DFT results

According to AM05, BFe₂O₁₂P₃ in P6₃/m has a lattice constant a of 8.104 Å and a lattice constant c of 7.466 Å. Measurements on it find a = 8.031, c = 7.409 Å (293 K, diffraction).
According to HSEsol, FeGdO₃ in Pnma has a spin moment of Gd of 6.86 μB and a spin moment of Fe of 3.94 μB.
At the MS2 level, KBH4 in P42/nmc shows a formation energy of -0.48 eV per atom. Experiment gives KBH4 (Fm-3m) a formation enthalpy of -54.7 kcal/mol (298 K, solution calorimetry).
According to r2SCAN+D4, BaGa₂Ge₂O₈ in P2₁/c has a formation energy of -2.24 eV per atom.
At the r2SCAN+rVV10 level, chalcostibite CuS₂Sb (remark: the highest polar mode's) shows a TO phonon at Γ of 346 cm⁻¹.
According to r2SCAN+D4, chalcopyrite ZnSnP2 in I-42d has a formation energy of -0.27 eV per atom. Experimentally, ZnSnP2 (I-42d) has a formation enthalpy of -86.6 kJ/mol.
At the PBE+D3 level, spinel CuS₄V₂ shows a spin moment of Cu of 0.00 μB and a spin moment of V of 1.04 μB.
At the r2SCANh level, LiNb₃O₈ in P2₁/c shows a calculated least direct gap of 4.53 eV. In the lab, it shows a band gap of 3.71 eV (powder, diffuse reflectance).
According to G₀W₀@r2SCAN, KO₃Ta in Pm3̄m (r²SCAN-relaxed geometry) has a calculated band gap of 3.94 eV. As measured, it has a band gap of 3.5 eV (n-type).
At the r2SCANh level, L12 FeNi3 in Pm-3m shows a formation energy of -0.19 eV per atom.
At the rVV10 level, AgTi₂ in I4/mmm shows a volume of 17.5 Å³ per atom.
According to r2SCANh, CaH₂O₂ in P3̄m1 has a highest phonon at Γ with LO-TO splitting of 3866 cm⁻¹.
According to revPBE+D3, L12 Al₃Sc in Pm3̄m has a volume of 16.3 Å³ per atom.
According to HSE06 hybrid DFT, Ba3ThSe7 in Imm2 has a calculated band gap of 1.87 eV.
At the optB88-vdW level, B₄C in Cm shows a bulk modulus of 237 GPa. In the lab, B4C (R-3m) shows a bulk modulus of 234.9 GPa (ceramic, 298 K, ultrasonic).
At the PET-OMATPES (a learned potential that was trained on r2SCAN), at its own relaxed structure and not DFT's level, orthorhombic Cl₂Pb shows a volume of 26.7 Å³ per atom. In experiments on it, the volume is 25.91 Å³/atom (diffraction).
At the vdW-DF-cx level, CsCl-type BrCs in Pm3̄m shows an isotropic shear modulus of 10.6 GPa, an isotropic Young's modulus of 25.9 GPa, an isotropic Poisson's ratio of 0.224, an elastic constant C11 of 31.2 GPa, an elastic constant C12 of 7.8 GPa and an elastic constant C13 of 7.8 GPa. As measured, it has a shear modulus of 8.84 GPa (CsCl structure, 293 K, Hill average of single-crystal constants, ultrasonic pulse), a Young's modulus of 22 GPa, a Poisson's ratio of 0.266 (CsCl structure, polycrystal, 298 K, Voigt-Reuss-Hill average of single-crystal constants, from single-crystal elastic constants), a C11 of 30.63 GPa (CsCl type, single crystal, 298 K) and a C12 of 8.4 GPa (single crystal, 293 K, ultrasonic).
According to HSEsol, C15b Ni₅Zr has a magnetic moment of 0.34 μB per atom.
At the optB88-vdW level, tetragonal BMn₂ shows a volume of 8.8 Å³ per atom. In experiments on it, the volume is 9.29 Å³/atom (diffraction).
According to BLYP, Nowotny–Juza LiNZn has a lattice constant a of 4.983 Å. When it is measured, a = 4.877 Å (fluorite type).
According to r2SCANh, Sr3Cr2O8 in R-3m has a formation energy of -2.65 eV per atom.
According to DFT (PBE), SbTeI in C2/m has a volume of 39.8 Å³ per atom. When it is measured, the volume is 34.63 Å³/atom (diffraction).
At the r2SCANh level, rock-salt SnTe shows a volume of 32.3 Å³ per atom. Measurements on it find a volume of 31.11 Å³/atom (diffraction).
At the vdW-DF-cx level, GdRh₂ in Fd3̄m shows a volume of 17.4 Å³ per atom.